DFT results

r2SCAN meta-GGA predicts that Sr2Pd3In (R-3m) has a calculated band gap of 0.00 eV.
r2SCAN meta-GGA gives AlPd5Se2 (I4/mmm) a calculated band gap of 0.00 eV.
HSE06 hybrid DFT predicts that ScY7O12 (C2/c) has a calculated band gap of 5.54 eV.
HSE06 hybrid DFT predicts that tetragonal MoSrO4 has a calculated band gap of 5.41 eV.
r2SCAN meta-GGA gives Ga3Hf3C (Fd-3m) a calculated band gap of 0.00 eV.
HSE06 hybrid DFT gives InMgCuTe3 (C2221) a calculated band gap of 1.52 eV.
r2SCAN meta-GGA predicts that Hg2PbO4 (Pbam) has a calculated band gap of 0.00 eV.
HSE06 hybrid DFT predicts that ordered CsTe0.5Se1.5 (P21/c) has a calculated band gap of 2.45 eV.
HSEsol gives AuCdO2 (P-1) a calculated band gap of 2.20 eV.
r2SCAN meta-GGA gives antiperovskite RhMn3N (Pm-3m) a calculated band gap of 0.00 eV.
HSE06 hybrid DFT predicts that GaCu3S4 (I-42m) has a calculated band gap of 0.00 eV.
HSEsol predicts that zinc-blende ZnPo (remark: without spin-orbit coupling) has a calculated band gap of 0.45 eV.
r2SCAN+U predicts that MoGdSr2O6 (P21/c) has a calculated band gap of 1.20 eV.
HSE06 hybrid DFT predicts that Cu5RbSe3 (Pmma) has a calculated band gap of 0.83 eV.
HSE06 hybrid DFT gives ZnLi2F4 (C2/m) a calculated band gap of 7.62 eV.
HSE06+D3 gives Bi2SeS2 (R-3m) a calculated band gap of 1.23 eV.
HSE06 hybrid DFT gives SrO2 (I4/mmm) a calculated band gap of 4.67 eV.
r2SCAN+rVV10 gives RbAs (P212121) a calculated band gap of 0.92 eV.
r2SCAN meta-GGA predicts that Ta4Al3 (P6/mmm) has a calculated band gap of 0.00 eV.
r2SCAN+rVV10 gives Bi2SnPd6 (I4mm) a calculated band gap of 0.00 eV.
Experiment gives Sn2S3 (Pnma) a band gap of 1.15 eV (powder, optical measurement). HSE06+D3 predicts that ottemannite Sn2S3 (Pnma) has a calculated band gap of 1.05 eV.
r2SCAN meta-GGA gives Ta4FeGe (P4/mcc) a calculated band gap of 0.00 eV.
DD-RSH-CAM gives Al7BN8 (Cm) a calculated band gap of 5.95 eV.
HSE06 hybrid DFT gives HgCa3O4 (Pmmn) a calculated band gap of 1.82 eV.